r2SCAN+U gives NaGaW2O8 (P2/c) a net magnetic moment μ of 0.00 μB per atom.
r2SCAN with independent particles and HSE06's gap, at 589 nm predicts that ZnMnO3 (R-3) has a birefringence Δn at 589 nm for a photon energy below the direct gap of 0.110 and a refractive index at 589 nm (for photon energies below the direct gap) of 2.57.
r2SCAN+rVV10 predicts that the (1 1 0) facet of Cs2CaSe2 (Ibam) has a specific surface energy of 0.31 J m⁻².
optB86b-vdW gives erbium monosilicide (ErSi) (Cmcm) a ΔHf of -0.85 eV atom⁻¹.
r2SCAN0 gives beta-gallium sesquioxide (C2/m) (remark: without LO-TO splitting) a highest phonon wavenumber at q = 0 (without LO–TO splitting) of 798 1/cm. Measurements on Ga2O3 (C2/m) find a highest zone-centre phonon of 766.9 cm⁻¹ (monoclinic beta, single crystal, 293 K, polarized micro-Raman).
r2SCAN+U predicts that BiCu7O12 (Im-3) has a maximum local moment m_max of 0.86 μB and a μ0M of 0.00 T.
r²SCAN gives LuYO2(O2) (Cm) a net magnetic moment μ of 0.00 μB per atom.
HSE06 gives La3ScS6 (Pnnm) a theoretical smallest direct band-gap energy Eg,dir of 1.29 eV and a D_calc of 4.63 g cm⁻³.